Calculated properties

According to r2SCAN, BaMg2S3 in Immm has a rigidity modulus of 33 GPa and an E-modulus of 83 GPa. At the r2SCAN level, monoclinic Hf3O8Sn in P2, #3 shows a rigidity modulus of 82 GPa and an E-modulus of 216 GPa. According to r2SCAN, hexagonal DyGaGe5Mn6 in P-6m2, #187 has a rigidity modulus of 71 GPa and an E-modulus of 166 GPa. According to r2SCAN, cubic B6Ba8N12Sr in Pm-3m, #221 has a rigidity modulus of 29 GPa and an E-modulus of 76 GPa. In experiments on HgSe (F-43m), the shear modulus is 14.8 GPa (isotropic average of measured elastic constants). According to PBEsol, wurtzite mercury(II) selenide has a rigidity modulus of 14 GPa and an E-modulus of 38 GPa. At the r2SCAN level, monoclinic Co4Fe5Ge in C2/m, #12 shows a rigidity modulus of 109 GPa and an E-modulus of 274 GPa. According to PBEsol, hexagonal B6C3NbTh2 in P6/mmm, #191 has a rigidity modulus of 177 GPa and an E-modulus of 420 GPa. According to r²SCAN+U, monoclinic HfO4V in P2/c, #13 has a rigidity modulus of 104 GPa and an E-modulus of 273 GPa. At the r²SCAN+U level, monoclinic CuMn2O5 in C2/c, #15 shows a rigidity modulus of 99 GPa and an E-modulus of 253 GPa. At the r2SCAN level, orthorhombic SSc2Se2 in Fddd, #70 shows a rigidity modulus of 37 GPa and an E-modulus of 91 GPa. At the r2SCAN level, monoclinic Hf2NiSi2 in C2/m, #12 shows a rigidity modulus of 90 GPa and an E-modulus of 230 GPa. At the r2SCAN level, monoclinic Li5O5Sb in C2/m, #12 shows a rigidity modulus of 72 GPa and an E-modulus of 175 GPa. At the r²SCAN+U level, BaNd2NiO5 in Immm shows a rigidity modulus of 63 GPa and an E-modulus of 163 GPa. At the r2SCAN level, rhombohedral Ga4HgP4Se in R3m, #160 shows a rigidity modulus of 44 GPa and an E-modulus of 111 GPa. According to r2SCAN, hexagonal BHf2In in P63/mmc, #194 has a rigidity modulus of 72 GPa and an E-modulus of 177 GPa. According to r2SCAN, orthorhombic ordered V5Ge1.5Si1.5 in Fmm2, #42 has a rigidity modulus of 123 GPa and an E-modulus of 292 GPa.